First-principles data

formula & space group & system & measured & theory & remark & result \\
\hline
8H-SiC & P63mc & - & SiC (hexagonal, P63mc): static permittivity 9.66 & r²SCAN+D4 & - & static dielectric constant 9.9 \\
CuInSe2 & P-4m2, No. 115 & - & CuInSe2 (chalcopyrite, I-42d): band gap 1.04 eV (single crystal, 300 K, spectroscopic ellipsometry) & B3LYP & doubtful: the run may have ended in a false, metastable or unconverged electronic or spin state & calculated E_gap 0.00 eV \\
ZrPt2Ag & I4/mmm, No. 139 & - & - & DFT-PBEsol & - & mean atomic volume 16.4 Å3/atom \\
TaNb3TiN5 & P3m1, No. 156 & - & - & DFT-PBEsol & - & bulk modulus 328 GPa \\
KCu2VO4 & I-42m, No. 121 & - & - & SOGGA11 & - & mean atomic volume 13.8 Å3/atom \\
MoV2S6 & R-3 & +0.8% uniaxial strain along [11-20] & - & r²SCAN+rVV10 & without LO-TO splitting & top zone-centre optical mode 443 cm^-1 \\
Ti6HfAl & P-6m2, No. 187 & - & - & PBEsol+DMFT & - & maximum PM-phase persistent d-shell moment 0.174 μB; highest instantaneous on-site magnetic moment of the d electrons 1.673 μB; quasiparticle mass enhancement 1.198 \\
HfZrCSe & P63mc & - & - & OFR2 & - & heat of formation -1.36 eV per atom \\
Li4H2O2BrCl & Pm, No. 6 & - & - & PBEsol+D3(BJ) & - & heat of formation -1.73 eV per atom \\
Lu3RhNi2 & P4/mmm, No. 123 & - & - & DFT-PBEsol & - & elastic modulus C33 167.1 GPa; elastic modulus C44 52.15 GPa; polycrystalline Poisson's ratio ν (Hill average) 0.322; longitudinal wave velocity of the polycrystalline aggregate 3.881 km/s; polycrystalline transverse sound velocity 1.988 km/s; Debye temperature from elastic constants 255.3 K \\
BaSrTe2 & R3m, No. 160 & - & - & DFT-r2SCAN & - & reciprocal of the direction-averaged inverse hole effective mass 0.409 m0; ΔE relative to P4/mmm 47.97 meV per atom \\
YScIn & P4/nmm, No. 129 & - & - & PET-OMAD-S (machine-learned potential) & without LO-TO splitting & top zone-centre optical mode 213 cm^-1 \\